Al<sub>3</sub>GaO<sub>6</sub> (No. 8) ([100] axis strained uniaxially by +2%) was studied in PBE, where its calculated smallest valence-to-conduction band gap at the same k-point equals 3.781 eV. In experiments on Al3GaO6 (alloy, R-3c), the band gap is 7.88 eV (film, XPS energy-loss onset).